DFT results

* H₂TaSbS₆ (space group R3): DFT-LDA (remark: doubtful: it relaxed to a cell whose proportions differ from the given one's by over 8%) formation energy -0.4 eV/atom
* Cs2AgLaCl6 (space group Fm-3m): PET-MAD-S 1.6 (machine-learned potential) formation energy -2.2 eV/atom
* Bi₇AsSe₄ (space group P3m1): r2SCAN+rVV10 (remark: doubtful: it includes the strain energy of another functional's geometry) formation energy -0.2 eV/atom
* Na₂HCl (space group R3̄m): PET-OMat-S+D3(BJ) (machine-learned potential) formation energy -1.1 eV/atom
* B2 RuV (space group Pm3̄m): DFT (PBE) (remark: doubtful: it includes the strain energy of another functional's geometry) formation energy -0.2 eV/atom
* ordered Cd₀.₅Hg₀.₅I₂ (space group P4̄m2): PET-OMat-S+D3(BJ) (machine-learned potential) formation energy -0.7 eV/atom
* Pb2TiMnO6 (space group P4/mmm): PBE+rVV10L (remark: doubtful: it includes the strain energy of another functional's geometry) formation energy -1.9 eV/atom
* Pb₇GeO₈ (space group Cm): rev-vdW-DF2 formation energy -1.2 eV/atom
* willemite-II Si3N4 (space group I-43d): PBE+D3 (remark: doubtful: it includes the strain energy of another functional's geometry) formation energy -1.1 eV/atom; vs measured: Si3N4 (P63): formation enthalpy -828 kJ/mol, or -1.226 eV/atom (powder, 298.15 K, fluorine combustion calorimetry)
* AlIn₂N₃ (space group R3): DFT (r2SCAN) formation energy -0.5 eV/atom
* BeO (space group F4̄3m): WC formation energy -2.8 eV/atom; vs measured: BeO (wurtzite, P63mc): formation enthalpy -609.6 kJ/mol (298 K)
* Pt₃Pd (space group Pm3̄m): DFT (PBEsol) formation energy 0.0 eV/atom
* BiInO3 (space group R-3): DFT (PBEsol) formation energy -1.4 eV/atom
* Pb₆C₅ (space group C2/m): MACE-MPA-0 (machine-learned potential) formation energy 1.6 eV/atom
* HfNbSe2Te2, sheet: DFT (PBE) formation energy -0.8 eV/atom
* ReZrS₃Te (space group P3m1): PBE+D3(BJ) formation energy -0.7 eV/atom